First-principles data

- Ca2VN3 (Cmc21): GGA-PBE volume 15.3 Å³/atom; vs experimental value: Ca2VN3 (C2/c): volume = 14.09 Å³/atom (293 K, diffraction)
- Ca4PtO6 (R-3c): r2SCAN+rVV10 volume 12.6 Å³/atom; vs experimental value: volume = 12.87 Å³/atom (296 K, diffraction)